Q: What does DFT-HSE06 give for post-perovskite CaPtO₃?
A: The formation energy per atom is -1.62 eV atom⁻¹.

Task: estimate the DFT-HSE06 result for Ca₂NiPdO₆ (space group No. 12) (temperature: 300).
Answer: lattice part of the thermal conductivity parallel to c at 300 K (Boltzmann transport theory, HSE06 hybrid DFT) 19.31 W/mK

Task: estimate the DFT-r2SCAN result for the (1 1 1) face of YbSn₃ (space group No. 221).
Answer: surface energy γ 0.53 J m⁻²

Q: What does r2SCAN+rVV10 give for Mg2CdB2 (space group R-3m)?
A: The volume is 14.0 Å³/atom.

Task: estimate the DFT-r2SCAN result for Hf2BiN (space group P63/mmc).
Answer: total magnetic moment per atom 0.00 μB/atom

Task: estimate the DFT-r2SCAN result for CaBe₃O₄ (space group No. 190).
Answer: volume 9.7 Å³/atom

Task: estimate the DFT-r2SCAN result for Ir₆Sn₅Bi (space group No. 189).
Answer: total magnetic moment per atom 0.00 μB/atom

Task: estimate the DFT-HSE06 result for Mg₂Ta₂V₂O₉ (space group No. 165).
Answer: calculated minimum direct band gap 2.63 eV and calculated band gap in the presence of spin-orbit coupling 2.53 eV

Task: estimate the Boltzmann equation in PET-MAD, on a structure that the potential relaxed and DFT didn't result for Cs₂InGaTe₄ (space group No. 15) (temperature: 300).
Answer: average lattice thermal conductivity at 300 K from the Boltzmann transport equation with a machine-learned potential 0.25 W/mK, κph at 300 K along the most thermally conductive direction, from the BTE using a machine learning potential (MLP) 0.29 W/mK, smallest eigenvalue of κ_lat (ML potential, phonon BTE, T = 300 K) 0.17 W/mK, anisotropy factor κ_lat(max)/κ_lat(min) at T = 300 K from the BTE with MLIP force constants 1.71, direction-averaged LTC in the isotopically pure limit at 300 K (MLP-based phonon BTE) 0.25 W/mK and mode-averaged relative phonon linewidth ⟨Γ/ω⟩ (MLFF + BTE, 300 K) 5.64 %

Q: What does DFT-HSE06 give for Pb₃MoO₆ (space group No. 36)?
A: The volume is 19.3 Å³/atom.

Q: What does DFT-r2SCAN give for PdAgAu (space group No. 65)?
A: The total magnetic moment per atom is 0.00 μB/atom.

Task: estimate the DFT-r2SCAN result for the (0 0 1) face of Cs₄RbSiBiAs₂ (space group No. 11).
Answer: surface energy γ 0.17 J m⁻²

Task: estimate the DFT-r2SCAN result for Mn5Fe2 (space group Cmmm).
Answer: bulk modulus 93 GPa

Task: estimate the DFT-r2SCAN result for Ni2B (space group Fm-3m).
Answer: volume 9.3 Å³/atom
In experiments on Ni2B (I4/mcm), the volume is 8.82 Å³/atom (diffraction).

Q: What does DFT-HSE06 give for Sr3La4O9 (space group Cc)?
A: The total magnetic moment per atom is 0.00 μB/atom.

Q: What does DFT-PBEsol give for B9C2N9 (space group R3m)?
A: The formation energy per atom is -1.18 eV atom⁻¹.

Q: What does DFT-HSE06 give for Ca₂PtH₂ (space group No. 164)?
A: The volume is 18.0 Å³/atom.

Q: What does DFT-r2SCAN give for Al2MoO6 (space group P42/mnm)?
A: The formation energy per atom is -2.71 eV atom⁻¹.

Task: estimate the DFT-r2SCAN result for Cu4Zn3Al (space group Im-3m).
Answer: volume 12.5 Å³/atom

Task: estimate the AMSET without the carriers' screening of phonons (r2SCAN's bands fitted to HSE06's, with spin-orbit coupling) result for CuSbTe₂ (space group No. 156).
Answer: thermoelectric power from AMSET for 10¹⁹ holes/cm³ at 600 K 347 μV/K and 1/τ_POP (holes, pure crystal, 600 K) 69.6 per ps

Q: What does DFT-r2SCAN give for the (31-42) face of ternary skutterudite Co₂Sn₃Se₃ (no spin)?
A: The surface energy γ is 0.94 J m⁻².

Q: What does DFT-r2SCAN give for the (0 1 0) face of Cs₂Li₂TiO₄ (space group No. 2)?
A: The VBM depth below vacuum is 3.88 eV.

Q: What does DFT-r2SCAN give for K₆Mg₃H₄F₈ (space group No. 119)?
A: The ε∞ (r2SCAN) is 2.21.

Task: estimate the DFT-r2SCAN result for Ba₆Bi₃O₂ (space group No. 139).
Answer: polarization contrast in reflectance at 633 nm 4 points and a* − b* 3.0

Task: estimate the HSE06+D3 result for Ga6Se5S4 (space group Pmmn).
Answer: calculated minimum direct band gap 2.08 eV, calculated band gap in the presence of spin-orbit coupling 1.83 eV, volumetric mass density 4.49 g/cc and decomposition energy ΔEd (compound minus competing phases) 52 meV atom⁻¹

Q: What does r2SCAN+rVV10 give for Si₂SbAs₃ (space group No. 55)?
A: The total magnetic moment per atom is 0.00 μB/atom.

Q: What does DFT-r2SCAN give for the (501) surface of Cs6Al4O8(O2) (space group Imm2)?
A: The surface energy γ is 0.37 J m⁻².

Task: estimate the r2SCANh result for pyrochlore TlNbO₃.
Answer: optical permittivity ε_opt 6.54, lowest zone-center optical phonon frequency -118 1/cm and highest Γ-point phonon frequency including LO–TO splitting 849 1/cm

Task: estimate the DFT-r2SCAN result for Sr₃MoO₆ (space group No. 14).
Answer: volumetric mass density 5.14 g/cc, decomposition energy ΔEd (compound minus competing phases) 13 meV atom⁻¹ and crystal binding energy relative to isolated atoms 5.67 eV atom⁻¹

Q: What does DFT-r2SCAN give for the (10-10) surface of Li3Ag2F4 (space group P3m1) (another cut)?
A: The surface energy γ is 0.61 J m⁻².

Task: estimate the DFT-r2SCAN result for CoHfTe (space group No. 216).
Answer: rms electron velocity at the Fermi level 4.11 10⁵ m/s, plasma energy along the a direction 4.18 eV, ħω_p,b 4.18 eV and ωp,c 4.18 eV

Q: What does Boltzmann equation in PET-MAD, on a structure that the potential relaxed and DFT didn't give for LiMg₂AlS₄ (space group No. 82) (temperature: 300)?
A: The average lattice thermal conductivity at 300 K from the Boltzmann transport equation with a machine-learned potential is 19.55 W/mK, the κph at 300 K along the most thermally conductive direction, from the BTE using a machine learning potential (MLP) is 20.40 W/mK, the smallest eigenvalue of κ_lat (ML potential, phonon BTE, T = 300 K) is 17.84 W/mK, the anisotropy factor κ_lat(max)/κ_lat(min) at T = 300 K from the BTE with MLIP force constants is 1.14, the direction-averaged LTC in the isotopically pure limit at 300 K (MLP-based phonon BTE) is 20.09 W/mK and the mode-averaged relative phonon linewidth ⟨Γ/ω⟩ (MLFF + BTE, 300 K) is 0.66 %.